Calculated properties

crystal	space group	system	method	remark	result	lab value
In2GeSiO7	Cm	-3% biaxial strain in the (001) plane	PBEsol	-	unit cell dimension a 6.323 Å; b-axis length 8.539 Å; lattice constant c 4.999 Å; calculated density 5.526 g/cm³; mean nearest-neighbour distance 1.769 Å; shortest bond length from In to its first coordination sphere 2.062 Å	-
33R-carborundum	-	-	r2SCAN	-	unit cell dimension a 3.078 Å; lattice constant c 83.07 Å; calculated density 3.225 g/cm³; mean nearest-neighbour distance 1.884 Å; shortest bond length from C to its first coordination sphere 1.883 Å; largest C–ligand distance in the first coordination shell 1.893 Å	a = 3.073, c = 82.96 Å (33R); SiC (phase not stated): density 3.18 g/cm³ (fibre)
ordered LuSb₀.₇₅P₀.₂₅	Pm3̄m, No. 221	-	PBEsol	-	unit cell dimension a 5.873 Å; calculated density 8.985 g/cm³; mean nearest-neighbour distance 2.937 Å	-
FeNi₃B₂	Fmm2, No. 42	+1% [010] uniaxial strain	PBEsol	not the ground state	unit cell dimension a 4.155 Å; b-axis length 7.101 Å; lattice constant c 6.978 Å; calculated density 8.182 g/cm³; mean nearest-neighbour distance 2.108 Å; shortest bond length from B to its first coordination sphere 2.077 Å	-
ScGe₂TaO₆	Fm3̄m, No. 225	at 4 GPa	PBE	-	unit cell dimension a 7.983 Å; calculated density 6.100 g/cm³; mean nearest-neighbour distance 2.139 Å; shortest bond length from Ta to its first coordination sphere 1.960 Å; largest Ta–ligand distance in the first coordination shell 1.960 Å; volume strain εV -2.334 %	-
Fe3CoB4	Imm2	+1% uniaxial strain along [100]	PBE	-	unit cell dimension a 2.954 Å; b-axis length 2.932 Å; lattice constant c 14.81 Å; calculated density 6.983 g/cm³; mean nearest-neighbour distance 1.965 Å; shortest bond length from B to its first coordination sphere 1.795 Å	-
Ge₂Sb₂SeTe₄	Cm, No. 8	-1.5% (010) biaxial strain	PBEsol	-	unit cell dimension a 13.06 Å; b-axis length 5.957 Å; lattice constant c 9.196 Å; calculated density 6.375 g/cm³; mean nearest-neighbour distance 2.805 Å; shortest bond length from Sb to its first coordination sphere 2.703 Å	-
TiP2S6	Fdd2	-	r2SCAN	-	unit cell dimension a 7.900 Å; b-axis length 11.25 Å; lattice constant c 21.13 Å; calculated density 2.136 g/cm³; mean nearest-neighbour distance 2.062 Å	a = 7.44, b = 10.842, c = 21.535 Å (diffraction, on the paper's own axes)
GaAl₃PAs₃	Cm, No. 8	-0.8% [010] uniaxial strain	PBE	-	unit cell dimension a 13.32 Å; b-axis length 3.986 Å; lattice constant c 6.968 Å; calculated density 3.703 g/cm³; mean nearest-neighbour distance 2.432 Å; shortest bond length from P to its first coordination sphere 2.392 Å	-
W₂Mo₂STe₇	Pm, No. 6	+1% [100] uniaxial strain	rev-vdW-DF2	-	unit cell dimension a 6.096 Å; b-axis length 3.483 Å; lattice constant c 13.98 Å; calculated density 8.310 g/cm³; mean nearest-neighbour distance 2.655 Å; shortest bond length from S to its first coordination sphere 2.414 Å	-
Cu₂LiScF₆	Fm3̄m, No. 225	at 6 GPa	PBE	-	unit cell dimension a 7.703 Å; calculated density 4.257 g/cm³; mean nearest-neighbour distance 2.054 Å; ⟨d⟩ from the Cu site to its 12 NNs 2.724 Å	-
hexagonal Laves phase TaCr₂	-	-	PBE	-	unit cell dimension a 4.890 Å; lattice constant c 8.043 Å; calculated density 11.36 g/cm³; mean nearest-neighbour distance 2.562 Å; shortest bond length from Ta to its first coordination sphere 2.853 Å; largest Ta–ligand distance in the first coordination shell 3.055 Å	a = 4.92, c = 8.05 Å (C14), density 11.2 g/cm³ (C14)